First-principles data

Task: estimate the evGW0@r2SCAN result for Hf3SeS5 in R3, #146.
Answer: computed smallest direct gap 2.672 eV
As measured, Hf3SeS5 (alloy, P-3m1) has a band gap of 1.73 eV (300 K, optical absorption edge).

Task: estimate the PBEsol+D3(BJ) result for Ag2CdGeS4 in I-42m, #121 (+2% strain along [100], no Poisson relaxation).
Answer: energy relative to the unstrained cell 2.236 meV/atom and uniaxial stress, positive in tension 1.597 GPa

Task: estimate the HSEsol result for Y3InN in Pm-3m, #221.
Answer: density of states within about 0.4 eV of the Fermi level 0.326 states/eV per atom

Q: What does DSH give for NaZnTeH in R-3m, #166?
A: The computed band gap is 3.70 eV.